First-principles data

We ran rev-vdW-DF2 on hexagonal Ni2In (pressurized to 8 GPa) and found that its density of states within about 0.2 eV of the Fermi level is 0.636 states/eV per atom.
When orthorhombic ordered Ta0.5Nb0.5P in #25 (-1% (010) biaxial strain) is calculated with DFT-r2SCAN, the volume is 15.7 Å³/atom.
We ran DFT-PBEsol on rhombohedral GaAlO3 in #161 (uniaxial [1-100] strain of +1%, laterally clamped) and found that its energy relative to the unstrained cell is 1.195 meV/atom and its uniaxial stress, positive in tension is 4.131 GPa.
When monoclinic ordered Ga0.5Al1.5O3 in #8 (-1% uniaxial strain parallel to [100]) is calculated with PET-MAD-S 1.6+D3(BJ) (machine-learned potential), the energy relative to the unstrained cell is 0.582 meV/atom and the uniaxial stress, positive in tension is -1.962 GPa.
We ran GLLB-SC on alpha-cristobalite SiO2 in P41212 (-1% uniaxial strain along [001]) and found that its computed band gap is 9.73 eV. In the lab, unstrained SiO2 (phase not stated) shows a band gap of 9.0 eV (indirect).
When orthorhombic Al2B4N3As3 in #38 is calculated with LAK (remark: doubtful: it includes the strain energy of another functional's geometry), the energy of formation is -0.12 eV/atom.
We ran rVV10 on rhombohedral HgSbSe2 in #166 (cell parameters taken from HgSbS2) and found that its computed band gap is 0.00 eV.
When ferrite (iron) (+3% (001) biaxial strain) is calculated with DFT-PBE, the density of states within about 0.2 eV of the Fermi level is 1.016 states/eV per atom, the mean Fermi velocity is 3.712 10⁵ m/s, the spin polarisation near the Fermi level is 39.14 %, the largest spin moment on one atom is 2.230 μB, the energy relative to the unstrained cell is 17.44 meV/atom and the mean in-plane stress, positive in tension is 7.511 GPa. In the lab, unstrained Fe (Im-3m) shows an ordered moment of 2.2 μB (for Fe, polarized neutron diffraction).
We ran HSE06@PBE on trigonal Mg3Zn3S5Se in #156 (-2.25% uniaxial strain parallel to [11-20]) and found that its computed smallest direct gap is 2.782 eV.
When monoclinic Fe2AsO5 in #15 is calculated with PBE+U, the computed gap between filled and empty bands at the mesh's k-points, which can be wider than the band gap (0 if under 0.1 eV) is 1.68 eV.
We ran DFT (LDA) on trigonal Zr2Si4C3Ge3 in #156 and found that its density of states within about 0.4 eV of the Fermi level is 0.309 states/eV per atom.
We ran DFT-PBE on L10 PtHg and found that its volume is 18.2 Å³/atom. When it is measured, the volume is 16.88 Å³/atom (diffraction).
When BaCdSb2 in I4/mmm (-4.5% biaxial strain in the (001) plane) is calculated with DFT-r2SCAN, the energy relative to the unstrained cell is 41.48 meV/atom and the mean in-plane stress, positive in tension is -4.808 GPa.
We ran PW91+SOC on trigonal PbSi2C2Sn in #156 and found that its density of states within about 0.2 eV of the Fermi level is 0.259 states/eV per atom.
We ran DFT-PBE on Hf2SnGeO8 in Immm (+1% biaxial strain in the (100) plane, other dimensions held) and found that its energy relative to the unstrained cell is 2.799 meV/atom and its mean in-plane stress, positive in tension is 3.664 GPa.
When monoclinic ordered Mg0.5Hg0.5Se0.25Te0.75 in #8 is calculated with DFT-PBE, the mean distance from the Mg site to its 4 nearest neighbours is 2.771 Å.
We ran DFT-PBE on monoclinic ZrMoSe5 in #6 (pressurized to 2.5 GPa) (remark: doubtful: the cells may differ in a second way, such as a distortion that only some of them made, so their differences needn't come from the stated change) and found that its lattice constant a is 9.149 Å, its lattice constant b is 3.672 Å, its lattice constant c is 10.98 Å, its density is 5.496 g/cm³, its mean distance to the nearest neighbour is 2.482 Å and its mean distance from the Zr site to its first shell of neighbours is 2.756 Å.
When NbW2MoSe8 in Imm2 is calculated with GFN1-xTB (tight binding), the density of states within about 0.4 eV of the Fermi level is 0.315 states/eV per atom.
We ran DFT (LDA) on monoclinic RuCo3NiSi10 in #8 (remark: doubtful: it includes the strain energy of another functional's geometry) and found that its energy of formation is -0.52 eV/atom.
When hexagonal cadmium telluride in #181 is calculated with GW (G0W0 from PBE), the computed band gap is 0.66 eV. Experimentally, CdTe (phase not stated) has a band gap of 1.5 eV (bulk crystal).
When monoclinic ordered Sn0.5Ge0.3Si0.2 in #8 is calculated with DFT-HSE06, the computed smallest direct gap is 0.156 eV.
We ran MACE-MPA-0 (machine-learned potential) on cubic aluminum nitride in #225 and found that its longitudinal speed of sound in a polycrystal is 11.52 km/s, its transverse speed of sound in a polycrystal is 7.357 km/s and its elastic Debye temperature is 1190 K. Experimentally, AlN (P63mc) has a longitudinal speed of sound of 10.45 km/s (ceramic, sintered, 1-2% porosity, typical value), a transverse speed of sound of 6.27 km/s (typical polycrystalline ceramic, density 3.23 g/cm3) and a Debye temperature of 1150 K (298 K).
When zincblende niobium nitride in #216 is calculated with HSEsol, the computed band gap is 0.00 eV. Experiment gives NbN (phase not stated) a band gap of 0 eV (a metal, no gap).
We ran DFT (LDA) on tetragonal NiHgZn2 in #123 and found that its density of states within about 0.2 eV of the Fermi level is 0.366 states/eV per atom.
When L21 Ru2FeSn is calculated with DFT (LDA), the density of states within about 0.2 eV of the Fermi level is 0.843 states/eV per atom, the mean Fermi velocity is 2.973 10⁵ m/s, the spin polarisation near the Fermi level is 38.82 % and the largest spin moment on one atom is 2.947 μB. Measurements on Ru2FeSn (Fm-3m) find an ordered moment of 3.16 μB (for Fe, 15 K, neutron powder diffraction).
When Cd2ZnS3 in I-4m2 is calculated with Stillinger-Weber (force field), the shear modulus (Hill average) is 35.25 GPa, the Young's modulus (Hill average) is 90.38 GPa, the elastic constant C11 is 131.2 GPa, the elastic constant C12 is 34.42 GPa, the elastic constant C13 is 46.35 GPa and the elastic constant C33 is 106.1 GPa.
We ran PBE+D3 on hexagonal zinc tin nitride in #187 and found that its computed band gap is 0.00 eV.
We ran DFT (LDA) on Ge3Si in P-4m2 (-3% biaxial strain in the (100) plane) and found that its volume is 20.3 Å³/atom.
When zinc-blende ZnS in F-43m is calculated with DFT-HSE06, the computed smallest direct gap is 3.161 eV. Measurements on ZnS (F-43m) find a band gap of 3.6 eV (β, 0 K).
We ran DFT (LDA) on hexagonal ordered AlSe0.5S0.5 in #187 and found that its mean electron mass is 0.79 m_e.
We ran HSE06+D3(BJ) on SrIBr in P4/nmm and found that its computed smallest direct gap is 4.251 eV. Experimentally, SrIBr (Pnma) has an optical gap of 5.7 eV (78 K).
When trigonal ordered In0.25Ga0.75Te in #156 (-0.8% (0001) biaxial strain) is calculated with PBE+D3(BJ), the volume is 30.7 Å³/atom.